Simulation summary

| compound | symmetry | system | theory | remark | cell volume per atom [Å^3/atom] | measured |
|---|---|---|---|---|---|---|
| Pb2TiSnO6 | P4mm | uniaxially strained by -2% along [110] | DFT (LDA) | doubtful: it relaxed to a cell whose proportions differ from the given one's by over 8% | 13.0 | - |
| zinc-blende CdS | F-43m | - | DFT-PBE | - | 26.0 | volume = 24.81 Å³/atom (diffraction) |
| NiHI | P6_3/mmc | - | DFT-PBEsol | - | 17.1 | - |
| ZrSiC2 | P63mc | - | DFT-PBEsol | - | 13.1 | - |
| YLuO3 | P3m1 | (0001) biaxial strain, ε = -3% | DFT-r2SCAN | - | 12.8 | - |
| Ca2LaRuO6 | R-3 | - | SevenNet-l3i5 (machine-learned potential) | - | 14.4 | - |
| TiMoCSn | Pmm2 | - | DFT-PBEsol | - | 17.3 | - |
| Cd3Hg3S5Te | P3m1 | - | PET-OMat-S (machine-learned potential) | - | 28.1 | - |
| orthorhombic InS | Pnnm | - | DFT (LDA) | - | 22.4 | volume = 23.29 Å³/atom (diffraction) |
| β-Li3PO4 | - | - | DFT-r2SCAN | - | 9.6 | volume = 9.72 Å³/atom (diffraction) |
| Y3In5N8 | Cmm2 | +1.2% biaxial strain in the (001) plane | PET-OMAD-S (machine-learned potential) | - | 13.4 | - |
| RhO2 | P4_2/mnm | uniaxially strained by +2.25% along [110] | PET-OMat-S (machine-learned potential) | - | 10.8 | - |
| ordered Hf0.5Zr0.5O2 | P2_1 | - | PET-OMAD-S (machine-learned potential) | - | 11.1 | - |
| In10GaSn | C2 | - | DFT-PBE | - | 27.0 | - |
| ordered NaTa0.5Nb0.5O3 | R-3 | - | DFT-r2SCAN | - | 11.8 | - |
| NaCl-type CsI | - | (001) biaxial strain, ε = -1.5% | PBE+D3(BJ)+SOC | - | 55.4 | unstrained CsI (Pm-3m): volume = 47.62 Å³/atom (diffraction) |
| ordered In0.75Al0.25P0.5As0.5 | Cm | - | DFT-PBEsol | - | 25.2 | - |
| ordered Mg0.5Zn0.5SiN2 | P2_1 | (001) biaxial strain, ε = -0.75% | DFT-PBEsol | - | 10.4 | - |
| MgTe | P6_3/mmc | at 4 GPa | DFT (LDA) | - | 28.1 | MgTe (P63mc) at ambient pressure: volume = 32.42 Å³/atom (diffraction) |
| TaCrN2 | P-3m1 | - | DFT-r2SCAN | doubtful | 10.1 | - |
| ordered Mg0.5Zn0.5S0.5Se0.5 | P3m1 | uniaxially strained by +0.8% along [0001] | vdW-DF-C09 | - | 22.7 | - |
| B-Nb2O5 | C2/c | - | DFT-r2SCAN | - | 12.1 | volume = 11.91 Å³/atom (diffraction) |
| Zr2VRu3Si3 | Amm2 | - | DFT-PBEsol | - | 14.8 | - |
| orthorhombic FeSe2 | - | uniaxially strained by -1.5% along [001] | DFT (LDA) | doubtful | 15.6 | unstrained FeSe2 (Pnnm): volume = 16.61 Å³/atom (diffraction) |
| ordered Si0.5Ge0.25Sn0.25 | Pmm2 | uniaxially strained by +3% along [001] | PW91 | - | 25.0 | - |
| PdPb2 | I4/mcm | - | DFT-PBE | - | 25.1 | volume = 22.95 Å³/atom (diffraction) |
| TaRuRhCo | Pmmm | - | DFT-PBE | - | 13.9 | - |
| NiFeGaO4 | Imma | - | PBE+U | - | 10.7 | - |
| SnGeSi | Imm2 | (100) biaxial strain, ε = -1.6% | GFN1-xTB (tight binding) | - | 25.3 | - |
| Ca2ZrSnO6 | P4/mmm | at 8 GPa | MACE-MPA-0 (machine-learned potential) | - | 13.3 | - |
| Y3TlZnP4 | P-43m | at 2 GPa | DFT-PBE | - | 29.0 | - |
| ferroelectric LiTaO3 | R3c | +2.25% biaxial strain in the (0001) plane | PET-MAD-S 1.6+D3(BJ) (machine-learned potential) | - | 10.7 | unstrained LiTaO3 (R3c): volume = 10.56 Å³/atom (diffraction) |